Simulation summary

Sc$_{3}$In$_{2}$AlN$_{6}$ [P2/m], carbon atom occupying a nitrogen lattice site (C$_{\mathrm{N}}$) (next to 4 In and 2 Sc), 8.33% C doping by r²SCAN => lattice parameter a 5.530 Å, unit cell dimension b 3.163 Å, c-axis length 7.837 Å, mean distance between the dopant and its 6 nearest neighbours 2.298 Å, volumetric strain based on volume per atom 1.031 %
3C-carborundum [F$\bar{4}$3m] by r²SCAN => lattice parameter a 4.356 Å; vs measured: a = 4.36 Å (3C, 300 K)
CuAl$_{4}$ [I4/mmm] by r²SCAN => lattice parameter a 2.806 Å, c-axis length 18.77 Å
RbGaCr$_{2}$O$_{8}$ [C2/m], strontium atom occupying a rubidium lattice site (Sr$_{\mathrm{Rb}}$), 1 in every 4 substituted by r²SCAN => lattice parameter a 8.592 Å, unit cell dimension b 5.450 Å, c-axis length 7.723 Å, mean distance between the dopant and its 10 nearest neighbours 2.886 Å, volumetric strain based on volume per atom -3.470 %
Cd$_{5}$ZnS$_{6}$ [Pm] by r²SCAN => lattice parameter a 7.103 Å, unit cell dimension b 4.085 Å, c-axis length 10.06 Å
GaAl$_{5}$P$_{2}$As$_{4}$ [P3m1] by r²SCAN => lattice parameter a 3.966 Å, c-axis length 19.43 Å
beta-NaFeO2-type zinc germanium dinitride, vanadium atom occupying a germanium lattice site, 1 in every 8 substituted by r²SCAN => lattice parameter a 5.470 Å, unit cell dimension b 6.415 Å, c-axis length 5.191 Å, mean distance between the dopant and its 4 nearest neighbours 1.882 Å, volumetric strain based on volume per atom 0.339 %
Rb2CuVS4 [Fddd] by r²SCAN => lattice parameter a 5.424 Å, unit cell dimension b 13.43 Å, c-axis length 23.60 Å; vs measured: a = 5.448, b = 13.31, c = 23.431 Å (293 K, diffraction, on the paper's own axes)
SrTcO$_{3}$ [Imma] by r²SCAN => lattice parameter a 5.554 Å, unit cell dimension b 7.856 Å, c-axis length 5.577 Å
InVSe$_{2}$ [P$\bar{6}$m2], zinc atom occupying an indium lattice site (Zn$_{\mathrm{In}}$), 1 in every 9 substituted by r²SCAN => lattice parameter a 3.327 Å, c-axis length 8.950 Å, mean distance between the dopant and its 8 nearest neighbours 3.133 Å, volumetric strain based on volume per atom -1.413 %
Zr$_{3}$InN$_{2}$ [P6$_{3}$/mmc], phosphorus atom occupying a nitrogen lattice site (P$_{\mathrm{N}}$), 1 in every 12 substituted by r²SCAN => lattice parameter a 3.297 Å, c-axis length 20.40 Å, mean distance between the dopant and its 6 nearest neighbours 2.477 Å, volumetric strain based on volume per atom 2.545 %
Sr$_{2}$AuZn$_{4}$Sn$_{3}$ [C222], cadmium atom occupying a zinc lattice site (Cd$_{\mathrm{Zn}}$) (site 2 of 3), 1 in every 12 substituted by r²SCAN => lattice parameter a 6.365 Å, unit cell dimension b 6.375 Å, c-axis length 11.50 Å, mean distance between the dopant and its 4 nearest neighbours 2.846 Å, volumetric strain based on volume per atom 1.328 %